Computed values

With PBE+U, we obtain for GaCuOTe [P3m1] a volume of 19.1 A^3/atom.
Calculations on ZnCd₅S₆ [R3] (biaxially strained by -3% in the (0001) plane, cell otherwise fixed) with PBE0@PBE yield a theoretical band gap of 3.06 eV.
Calculations on wurtzite ZnS [P63mc] (+2% biaxial strain in the (0001) plane) with DFT-PBE yield a theoretical band gap of 1.95 eV. As measured, unstrained ZnS (2H, P63mc) has a band gap of 3.91 eV (2 K, gap at Gamma).
With PET-OMat-S (machine-learned potential), we obtain for Mo₃ZrSi₄ [Pmm2] (remark: doubtful: it relaxed to a cell whose proportions differ from the given one's by over 8%) a volume of 15.9 A^3/atom.
With PET-OMAD-S (machine-learned potential), we obtain for CuPt-ordered GaInSb₂ [R3m] (ε_[0001] = -1%, uniaxial) an E_strain of 0.709 meV atom⁻¹ and an applied uniaxial stress (σ > 0 for tension) of -0.737 GPa.
Calculations on SnCdO2 [P4mm] with optB88-vdW yield a theoretical band gap of 0.98 eV.
With revTPSS, we obtain for Nb₅CN₄ [R3̄m] (P = 3 GPa) a theoretical band gap of 0.00 eV.
Calculations on CoNiGeSi [P21] (-3% biaxial strain in the (010) plane) with DFT-PBEsol yield a density of states within about 0.2 eV of the Fermi energy of 0.459 states/eV per atom, an E_strain of 20.34 meV atom⁻¹ and a mean in-plane stress σ∥ (positive = tensile) of -9.265 GPa.
Calculations on Al₃Ga₅N₈ [Cm] (ordered Cm structure with 50% unlike-atom pairs) with HSE06@PBE yield a theoretical direct gap Eg,dir of 3.768 eV.
Calculations on Mo₅W₃N₈ [Cm] with DFT-PBE yield a volume of 10.2 A^3/atom.
Calculations on polar orthorhombic hafnium(IV) oxide [Pca2₁] (ε_[010] = -1.6%, uniaxial) with DFT-PBEsol yield a theoretical band gap of 4.35 eV. Experimentally, unstrained HfO2 (monoclinic, P21/c) has a band gap of 5.31 eV (powder, 300 K, diffuse reflectance).
With LDA (VWN), we obtain for ZnMg₂O₃ [P3̄m1] a theoretical direct gap Eg,dir of 2.955 eV.
Calculations on chromium(III) nitride [I4/mmm] (+2.4% equibiaxial strain in (001)) with DFT-r2SCAN yield a max. atomic spin moment ms of 2.554 μ_B. Experiment gives unstrained CrN (orthorhombic antiferromagnetic, Pnma) an ordered moment of 2.36 μB (for Cr, neutron diffraction).
Calculations on Zr₂SrBaO₆ [Amm2] (relaxed from orthorhombic Amm2) with MACE-MPA-0 (machine-learned potential) yield a volume of 15.1 A^3/atom.
Calculations on TaSi2C2Sn [P3m1] with rVV10 yield a volume of 14.7 A^3/atom.
Calculations on KEuHfNbO6 [P4/nmm] with SevenNet-0 (machine-learned potential) yield an enthalpy of formation of -2.91 eV per atom.
With rev-vdW-DF2, we obtain for PbGeO2 [Cm] an enthalpy of formation of -1.18 eV per atom.
Calculations on VMoS₃Se [P3m1] with r²SCAN+rVV10 yield a magnetic moment per atom of 0.15 μB/atom.
With PBE+D3(BJ), we obtain for NbW2MoSe8 [Pmm2] (-0.75% biaxial strain in the (010) plane) a volume of 19.8 A^3/atom.
Calculations on Cu₂AgSb [P3m1] (ε_[112̄0] = +0.75%, uniaxial) with MACE-MPA-0 (machine-learned potential) yield an E_strain of 0.089 meV atom⁻¹ and an applied uniaxial stress (σ > 0 for tension) of 0.226 GPa.
Calculations on cubic CsO₄Cl (ε_[110] = -1%, uniaxial) with MACE-MPA-0+D3(BJ) (machine-learned potential) yield an E_strain of 0.071 meV atom⁻¹ and an applied uniaxial stress (σ > 0 for tension) of -0.105 GPa.
Calculations on Ga₂TeS [R3̄m] (+1% equibiaxial strain in (101̄0)) with DFT (LDA) yield a volume of 21.0 A^3/atom.
With DFT-HSE06, we obtain for HgCdSe₂ [P4̄m2] a theoretical direct gap Eg,dir of 0.681 eV.
With DFT-PBEsol, we obtain for Ga₃InMg₂O₈ [R3̄m] (+0.8% equibiaxial strain in (0001)) a theoretical band gap of 2.58 eV.
Calculations on a sheet of WMo3S8 (+1.5% uniaxial strain along a shortest lattice vector) with DFT-PBE yield a hole effective mass (harmonic mean over directions) of 2.448 mₑ.
With BLYP, we obtain for Cd2SSe [Pmc21] (Pmc21 order with 67% unlike pairs) an energy difference ΔE with respect to the Pm ordered configuration of -0.968 meV atom⁻¹.
With DFT-PBE, we obtain for InS [P63/mmc] (started as NiAs type) (remark: doubtful: it includes the strain energy of another functional's geometry) an enthalpy of formation of -0.36 eV per atom. In experiments on InS (Pnnm), the formation enthalpy is -138.1 kJ/mol (298.15 K).
With DFT-PBE, we obtain for Al₂GaInO₆ [R3] (biaxially strained by -3% in the (101̄0) plane, cell otherwise fixed) an E_strain of 28.05 meV atom⁻¹ and a mean in-plane stress σ∥ (positive = tensile) of -15.28 GPa.
Calculations on MoSiC₂ [P4̄m2] with WC yield a density of states within about 0.2 eV of the Fermi energy of 0.682 states/eV per atom and a ⟨vF⟩ of 3.831 10⁵ m/s.
Calculations on Ga2AlSb3 [Imm2] with vdW-DF-cx (remark: without LO-TO splitting) yield a highest-frequency Γ mode without LO–TO splitting of 314 cm^-1.
With PET-OMAD-S (machine-learned potential), we obtain for Al5P3AsSb [R3m] a bulk modulus B0 of 71 GPa.
Calculations on Ag₄ScKO₄ [I4̄m2] with DFT-r2SCAN yield a lattice constant a of 5.484 Å, a lattice parameter c of 10.29 Å, a volumetric mass density of 6.218 g/cm³, a mean nearest-neighbour (NN) spacing of 2.094 Å, a shortest Ag–X distance (X in the first shell) of 2.083 Å and a first-shell Ag bond distance (max.) of 2.153 Å.